Computed values

Within PBE+D3, Ga2In2S3Se (P3m1) is found to have a calculated band gap of 0.76 eV.

Within GLLB-SC, InAl2N3 (Cmc21) is found to have a calculated band gap of 3.65 eV.

GeBiSbSe4 (I-4m2) (P = 3 GPa) was studied in LDA, where its calculated band gap equals 0.00 eV.

A freestanding sheet of GaIn5Se6 was studied in HSE06@PBE, where its calculated band gap equals 2.43 eV.

Within r²SCAN, ZrSi3O8 (P3) (P = 1.5 GPa) is found to have a calculated band gap of 5.77 eV.

Within optB88-vdW, In3GaTe2Se2 (P3m1) (remark: doubtful: the gap is so narrow that the bands may be crossed or inverted) is found to have a calculated band gap of 0.12 eV.

Within HSE06, PbBaPI (Pmm2) (at the lattice parameters of BaPbAsI) is found to have a calculated band gap of 0.41 eV.

heptascandium decachloride (Sc7Cl10) (C2/m) was studied in PBEsol, where its calculated band gap equals 0.00 eV.

Within LDA, Zn3Sn2CuO6 (Pmm2) (P = 6 GPa) is found to have a calculated band gap of 0.00 eV.

Within PBEsol+D3(BJ), SnCu4P10 (R3m) (remark: doubtful: the gap is so narrow that the bands may be crossed or inverted) is found to have a calculated band gap of 0.11 eV.

ZnHgBa2O4 (P4/mmm) ((001) in-plane biaxial strain of +2%, no out-of-plane cell relaxation) was studied in r²SCAN, where its calculated band gap equals 0.34 eV.

Within PBE+D3, AlInCdO4 (R3m) (ε_[0001] = +1%, uniaxial) is found to have a calculated band gap of 0.84 eV.

HfC (Fm-3m) (on the lattice of TiC) was studied in LDA, where its calculated band gap equals 0.00 eV.

ruthenium monosilicide (RuSi) (P213) (at the lattice parameters of FeSi) was studied in PBE, where its calculated band gap equals 0.21 eV. When unstrained RuSi (P213) is measured, the band gap is 0.31 eV (activated resistivity).

Within r²SCAN, pyrochlore lanthanum dititanate is found to have a calculated band gap of 3.29 eV. Experiment gives La2Ti2O7 (P21) an optical gap of 4.0 eV.

Ge4SeSTe2 (P2/m) was studied in r²SCAN (remark: doubtful: so small a gap may close between the k-points), where its calculated band gap equals 0.06 eV.

zinc silicon nitride (ZnSiN2) (P3m1) (P = 9 GPa) was studied in PBEsol, where its calculated band gap equals 0.83 eV.

Within HSE06@PBE, α-cristobalite silicon dioxide (P41212) (+2% uniaxial deformation along [001], cell otherwise fixed) is found to have a calculated band gap of 7.39 eV. In experiments on unstrained SiO2 (phase not stated), the band gap is 9.0 eV (300 K).

Within PBEsol, Os2RbC6 (Fd-3m) is found to have a calculated band gap of 0.00 eV.

A freestanding sheet of MoW2Te2SSe3 (-0.75% equibiaxial in-plane strain) was studied in HSE06@PBE, where its calculated band gap equals 1.93 eV.

Within LDA, Sn2TiS5Se (P3m1) (ε_[0001] = +0.75%, uniaxial) is found to have a calculated band gap of 0.00 eV.

Within HSE06@PBE, La2LuInO6 (R3) is found to have a calculated band gap of 5.02 eV.

VTaN2 (P-6m2) ((10-10) in-plane biaxial strain of +2.4%, no out-of-plane cell relaxation) was studied in SCAN, where its calculated band gap equals 0.00 eV.

Within LDA, SnSi7 (P-43m) (remark: doubtful: the gap is so narrow that the bands may be crossed or inverted) is found to have a calculated band gap of 0.11 eV.

Mo3NbC2N2 (P3m1) (ε_[11-20] = -0.8%, uniaxial) was studied in PBEsol, where its calculated band gap equals 0.00 eV.

Within HSEsol, scandium orthotantalate (ScTaO4) (P-4m2) is found to have a calculated band gap of 3.99 eV.

Within HSE06@PBE, HfO2 (P42/nmc) is found to have a calculated band gap of 6.46 eV. Experimentally, HfO2 (monoclinic, P21/c) has a band gap of 5.7 eV.

rhombohedral GeSe (R3m) was studied in LDA, where its calculated band gap equals 0.23 eV. Measurements on GeSe (Pnma) find a band gap of 1.08 eV (powder, optical reflectance).

MoNi2 (P63/mmc) was studied in PBEsol, where its calculated band gap equals 0.00 eV.

Sn3SrO4 (Cm) (at the lattice parameters of BaSn3O4) was studied in SCAN, where its calculated band gap equals 0.91 eV.

Within HSE06@PBE, Mg3SnO4 (Cmmm) is found to have a calculated band gap of 1.19 eV.

wurtzite indium(III) phosphide was studied in PBE0, where its calculated band gap equals 1.95 eV. Measurements on InP (P63mc) find a band gap of 1.42 eV (nanostructure, 300 K, photoluminescence).